First-principles data

1. ordered PbSn2S1.5Se1.5 in #10: PBEsol volume 26 Å³ per atom
2. ScLuAl2O6 in Pmma, at 6 GPa: PBE hole mass (harmonic mean over directions) 1.138 m_e
3. TaV6N7 in R-3: MACE-MPA-0 (machine-learned potential) elastic constant C44 75.39 GPa, Poisson's ratio (Hill average) 0.360, longitudinal speed of sound in a polycrystal 6.356 km/s, transverse speed of sound in a polycrystal 2.971 km/s, elastic Debye temperature 479.9 K
4. rock-salt silver monobromide in #225: PBEsol formation energy -0.4 eV per atom; vs measured: formation enthalpy -23.78 kcal/mol (298.15 K)
5. SMoO6, two-dimensional (2D) nanosheet: PBE (remark: doubtful) work function 8.0 eV
6. Sn3GeSi2N8 in Imm2: PBEsol volume 11 Å³ per atom
7. CaCdF4 in #123, under biaxial strain of -0.8% in the (100) plane: PBE (remark: doubtful) lowest optical phonon at the zone centre (negative if imaginary) 83.87 cm⁻¹
8. ScBiTi2O6 in P4/mmm: PBE magnetic moment 0.1 μB per atom
9. Nb7V in #10: PBEsol volume 17 Å³ per atom
10. Cd3S2Se in #164: r2SCAN lattice constant a 3.911 Å, lattice constant c 9.581 Å, density 6.284 g/cm³, mean distance to the nearest neighbour 2.754 Å
11. PbTiO3 in Pm-3m, at 5 GPa: SevenNet-l3i5 (machine-learned potential) bulk modulus 194 GPa; vs measured: PbTiO3 (tetragonal perovskite, P4mm) at ambient pressure: bulk modulus 88 GPa (single crystal, Brillouin light scattering)
12. TaAlF5 in Immm: PBE+D3(BJ) density of states within about 0.2 eV of the Fermi level 1.036 states/eV per atom
13. Co3Au3PdZn in P4mm: PBEsol (remark: doubtful) lattice constant c 14.70 Å
14. Pt4Au3Ag2Sn3 in #164, pressure: 9 GPa: PBEsol theoretical band gap 0.0 eV
15. ZrPtSi in Pnma: PBE volume 17 Å³ per atom; vs measured: volume 16.17 Å³/atom (295 K, diffraction)
16. LiBaAs in #187: LDA volume 26 Å³ per atom
17. CoNiAl2 in #123, under biaxial strain of -1.2% in the (110) plane: SevenNet-0 (machine-learned potential) volume 12 Å³ per atom
18. monoclinic ZrO2 in P21/c: PBEsol energy relative to the fluorite structure -47.95 meV/atom
19. ordered MoTe1.5S0.5, two-dimensional (2D) nanosheet: optB88-vdW (remark: doubtful) ionization energy 4.8 eV
20. ordered W0.5Mo0.5N in #156: PBEsol lattice constant a 2.904 Å, lattice constant c 6.311 Å, density 11.09 g/cm³, mean distance to the nearest neighbour 1.978 Å, shortest distance from N to its first shell of neighbours 1.968 Å, longest distance from N to its first shell of neighbours 2.056 Å
21. Zr2CN in #123, under biaxial strain of +3% in the (100) plane: PBEsol+SOC density of states within about 0.2 eV of the Fermi level 0.267 states/eV per atom, mean Fermi velocity 7.738 10⁵ m/s
22. GeSc2SeTe3 in Imm2, -0.75% uniaxial strain along [001]: PBEsol volume 26 Å³ per atom
23. MgLuIn3Tl3 in #115, under biaxial strain of +0.5% in the (001) plane: PBEsol lattice constant a 4.562 Å, lattice constant c 9.487 Å, density 9.729 g/cm³, mean distance to the nearest neighbour 3.226 Å, shortest distance from Tl to its first shell of neighbours 3.226 Å, longest distance from Tl to its first shell of neighbours 3.321 Å
24. ordered PtPdGe0.5Sn0.5 in #47: PBEsol density of states within about 0.2 eV of the Fermi level 0.274 states/eV per atom
25. GdLaPd4 in #216: r2SCAN largest spin moment on one atom 6.836 μB
26. Bi2Se in #164: LDA density of states within about 0.4 eV of the Fermi level 0.459 states/eV per atom
27. Sr2HfNbO6 in #123: PBEsol+U density of states within about 0.2 eV of the Fermi level 0.226 states/eV per atom
28. Ag2CuSb in #25: SevenNet-l3i5 (machine-learned potential) shear modulus (Hill average) 7.18 GPa, Young's modulus (Hill average) 20.87 GPa
29. TiHf2VO8 in #47: PBE magnetic moment 0.1 μB per atom
30. ordered TaW0.5Mo0.5P2 in #25: r2SCAN+rVV10 volume 15 Å³ per atom
31. cubic CsPbCl3 in Pm-3m: RPBE volume 40 Å³ per atom; vs measured: volume 35.22 Å³/atom (diffraction)
32. ordered Sn0.75Si0.25O2 in #71: PBEsol static dielectric constant 15